Calculated properties

At the AM05 level, MoRh2 in I4/mmm shows a volume of 14.0 Å³/atom.

At the DD-RSH-CAM level, Sc2Si4O11 in P-1 (under 3 GPa) shows a calculated smallest direct gap of 8.567 eV.

According to HSE03, orthorhombic strontium molybdate(IV) (biaxial ε∥ = -1.6%, (001) plane) has a calculated band gap of 0.00 eV.

At the r²SCAN level, Mg2La3Sn in Cmmm (under uniaxial strain of +2.4% in the [010] direction) shows a longest distance from La to its first shell of neighbours of 4.014 Å and a mean transverse strain of -0.685 %.

According to WC, RbNaRuF6 in P312 has a calculated band gap of 0.00 eV.

According to PBEsol, NaBaTiBiO6 in F-43m has a volume of 13.2 Å³/atom.

At the HSE06 level, Cs2NaNF6 in Fm-3m (under 6 GPa) shows a calculated smallest direct gap of 4.374 eV and a hole mass (harmonic mean over directions) of 6.216 m_e.

Measurements on AlAsO4 (P3121) find a volume of 13.61 Å³/atom (173 K, diffraction). According to MACE-MPA-0 (machine-learned potential), AlAsO4 in C2221 has a volume of 16.8 Å³/atom.

According to MS0, Sr10N4SeS3 in P1 has a hole mass (harmonic mean over directions) of 2.265 m_e.

At the HSE06 level, LuAlH6 in R-3m (under 6 GPa) shows a lattice constant a of 6.004 Å, a lattice constant c of 5.805 Å, a density of 5.718 g/cm³, a mean distance to the nearest neighbour of 1.745 Å, a shortest distance from Lu to its first shell of neighbours of 2.180 Å and a longest distance from Lu to its first shell of neighbours of 2.232 Å.

At the BEEF-vdW level, CaTiGe2O7 in C2 (remark: doubtful) shows a hole mass (harmonic mean over directions) of 2.417 m_e.

According to RS-DDH, Sn4H6Cl10Ge4 in P-1 has a calculated band gap of 4.73 eV.

According to PBEsol, Al7As3Sb4 in R3m has an electron effective mass of 0.14 m_e.

At the r²SCAN level, Cu2Al3 in P-3m1 (biaxial ε∥ = -0.8%, (10-10) plane) shows a calculated band gap of 0.00 eV.

According to r²SCAN, disodium cyanamide in C2/m (biaxial ε∥ = +2%, (001) plane) has an electron effective mass of 0.73 m_e.

According to PBEsol, WGeSi2O8 in P3 has a formation energy of -2.03 eV/atom.